{"compound": "BP", "space_group": "P6_3/mmc", "method": "PET-OMAD-S (machine-learned potential)", "atomic volume [Å³ per atom]": 10.1, "observed": "BP (F-43m): volume 11.68 Å³/atom (diffraction)"}
{"compound": "copper vanadium antimonide (Cu3V2Sb4)", "space_group": "P6_3/mmc", "method": "DFT-PBEsol", "atomic volume [Å³ per atom]": 17.9}
{"compound": "CuPt-type In0.5Ga0.5P", "method": "DFT-PBE", "atomic volume [Å³ per atom]": 23.6}
{"compound": "GaInPAs", "space_group": "R3m", "system": "-0.75% uniaxial strain along [0001]", "method": "PET-OMat-S (machine-learned potential)", "atomic volume [Å³ per atom]": 25.1}
{"compound": "BN", "space_group": "P-6m2", "method": "GFN1-xTB (tight binding)", "atomic volume [Å³ per atom]": 9.3, "observed": "BN (F-43m): volume 5.91 Å³/atom (diffraction)"}
{"compound": "IrRhNiAl3", "space_group": "P3m1", "method": "SevenNet-0 (machine-learned potential)", "atomic volume [Å³ per atom]": 13.3}
{"compound": "KCoNiIn9 intermetallic", "space_group": "P-6m2", "system": "-2.4% biaxial strain in the (10-10) plane", "method": "PET-MAD-S 1.6 (machine-learned potential)", "atomic volume [Å³ per atom]": 22.8}
{"compound": "NaSr2AsI2", "space_group": "P-6m2", "method": "PET-MAD-S 1.6 (machine-learned potential)", "atomic volume [Å³ per atom]": 35.5}
{"compound": "rocksalt CuI", "method": "PBE+D2", "atomic volume [Å³ per atom]": 22.3, "observed": "CuI (F-43m): volume 27.74 Å³/atom (diffraction)"}
{"compound": "Ruddlesden-Popper Ba2ZrO4", "space_group": "I4/mmm", "system": "+3% uniaxial strain along [110]", "method": "DFT-PBE", "atomic volume [Å³ per atom]": 17.5, "observed": "unstrained Ba2ZrO4 (I4/mmm): volume 17.16 Å³/atom (diffraction)"}
{"compound": "B1 ZrN", "method": "WC", "atomic volume [Å³ per atom]": 11.8, "observed": "volume 11.99 Å³/atom (diffraction)"}
{"compound": "Ruddlesden-Popper Mo2Sr3O7", "system": "-2% biaxial strain in the (001) plane", "method": "DFT-PBE", "atomic volume [Å³ per atom]": 13.4}
{"compound": "ZrTiSrCaO6", "space_group": "F-43m", "method": "SevenNet-l3i5 (machine-learned potential)", "atomic volume [Å³ per atom]": 13.2}
{"compound": "Co3Ni3PdZn intermetallic", "space_group": "P4mm", "system": "-1% biaxial strain in the (110) plane", "method": "DFT-PBEsol", "atomic volume [Å³ per atom]": 11.2}
{"compound": "titanium vanadium molybdenum silicide (TiVMoSi6)", "space_group": "P2", "method": "DFT-PBEsol", "atomic volume [Å³ per atom]": 13.2}
{"compound": "schafarzikite-type NiSb2O4", "method": "PET-OMat-S (machine-learned potential)", "remark": "not the ground state; doubtful: the cell isn't fully relaxed", "atomic volume [Å³ per atom]": 15.6, "observed": "volume 14.79 Å³/atom (diffraction)"}
{"compound": "cubic HfO2", "space_group": "Fm-3m", "method": "DFT-PBE", "atomic volume [Å³ per atom]": 11.0, "observed": "volume 11.15 Å³/atom (diffraction)"}
{"compound": "Pt3In2", "space_group": "P63/mmc", "method": "DFT-PBEsol", "atomic volume [Å³ per atom]": 18.5}
{"compound": "fcc Ti", "method": "DFT (r2SCAN)", "atomic volume [Å³ per atom]": 17.3, "observed": "Ti (P63/mmc): volume 17.66 Å³/atom (diffraction)"}
{"compound": "orthorhombic BaI2", "space_group": "Pnma", "system": "+0.75% uniaxial strain along [100]", "method": "PET-OMat-S (machine-learned potential)", "atomic volume [Å³ per atom]": 44.5, "observed": "unstrained BaI2 (Pnma): volume 42.18 Å³/atom (diffraction)"}
{"compound": "AlB3As4", "space_group": "Pmm2", "method": "r²SCAN+D3(BJ)", "atomic volume [Å³ per atom]": 20.2}
{"compound": "ordered Mg0.25Zn0.75O", "space_group": "Pm", "method": "SevenNet-l3i5 (machine-learned potential)", "atomic volume [Å³ per atom]": 12.4}
{"compound": "Al3PAs2", "space_group": "P3m1", "method": "DFT-PBEsol", "atomic volume [Å³ per atom]": 22.3}
{"compound": "TeP2", "space_group": "P6_3/mmc", "method": "RPBE", "atomic volume [Å³ per atom]": 27.2}
{"compound": "ordered Ge0.5Si0.5O2", "space_group": "C2", "method": "DFT (LDA)", "atomic volume [Å³ per atom]": 14.3}
{"compound": "cesium rubidium titanium chloride (CsRbTiCl6)", "space_group": "F-43m", "method": "DFT-PBEsol", "atomic volume [Å³ per atom]": 28.1}
{"compound": "γ′-Co3Nb", "system": "-2% biaxial strain in the (001) plane", "method": "DFT-PBEsol", "atomic volume [Å³ per atom]": 11.3}
{"compound": "tungsten molybdenum oxide (W2MoO9)", "space_group": "Cmmm", "system": "-1.5% uniaxial strain along [010]", "method": "PET-OMat-S (machine-learned potential)", "atomic volume [Å³ per atom]": 15.3}
{"compound": "nickel molybdenum silicide (Ni6MoSi6)", "space_group": "P6/mmm", "method": "DFT-PBE", "atomic volume [Å³ per atom]": 11.9}
{"compound": "cadmium mercury zinc telluride (CdHgZn3Te5)", "space_group": "Cm", "method": "PBE+D4", "atomic volume [Å³ per atom]": 31.0}
{"compound": "ε-Fe2N-type W2C", "system": "+1.5% biaxial strain in the (0001) plane", "method": "PET-OMAD-S (machine-learned potential)", "atomic volume [Å³ per atom]": 12.5}
{"compound": "cinnabar HgTe", "method": "DFT (r2SCAN)", "atomic volume [Å³ per atom]": 33.0, "observed": "HgTe (F-43m): volume 34.01 Å³/atom (diffraction)"}